At the HISS level, NbPtAl2 [P4/mmm, No. 123] (+1.5% uniaxial deformation along [001], cell otherwise fixed) shows a computed Eg of 0.00 eV. According to r2SCAN+SOC, MgZn2Ge3As6 [C2, No. 5] has a density of states within about 0.4 eV of the Fermi energy of 0.086 states/eV per atom. At the TASK level, Cd2Si2P3Sb [C2, No. 5] (fixed Cd2Si2P3As cell) shows a computed Eg^dir of 1.419 eV. At the RS-DDH level, CaZrP2O8 [C2/m] shows a computed Eg^dir of 7.124 eV. According to r2SCAN+D3(BJ), TiTaSnSe6 [P3m1] has a V/N of 23.4 Å^3/atom. At the optB86b-vdW level, Sr2Cu2Al [Immm, No. 71] (fixed Sr2Zn2Al cell) shows a density of states within about 0.2 eV of the Fermi energy of 0.639 states/eV per atom. According to MVS, Mg2AgAlTe4 [I-42m] has an effective mass of electrons of 0.39 m_0. At the DFT (r2SCAN) level, Ag2CdSiS4 [I-42m, No. 121] (remark: without LO-TO splitting) shows an ω_max(Γ) of 505 cm^-1. At the DFT-PBEsol level, BaSrMgMoO6 [F-43m] shows a static dielectric constant ε0 of 32.4. At the DFT (r2SCAN) level, ZnTiF6 [Fm-3m, No. 225] shows a V/N of 14.6 Å^3/atom. At the vdW-DF-cx level, Ba2LaRuO6 [P-1, No. 2] (pressurized to 16 GPa) (remark: not the ground state) shows a magnetic moment of 0.29 μ_B/atom. According to LAK, CsBeBr3 [Cmc21, No. 36] (remark: doubtful: it relaxed to a cell whose proportions differ from the given one's by over 8%) has a V/N of 32.8 Å^3/atom. According to DFT-PBEsol, Na2AuCoO4 [Pm, No. 6] has a formation energy from the elements of -1.00 eV/atom. According to DFT (r2SCAN), CsKH2I4 [I422, No. 97] (pressurized to 0.5 GPa) has a V/N of 37.6 Å^3/atom. At the HISS level, ZnGa2Se4 [P-42m, No. 111] (remark: without LO-TO splitting) shows an ω_max(Γ) of 284 cm^-1. Measurements on ZnGa2Se4 (alloy, I-42m) find a highest zone-centre phonon of 260.4 cm⁻¹ (room-temperature Raman). According to SCAN, YAu2Tl [Fm-3m, No. 225] has a V/N of 21.5 Å^3/atom.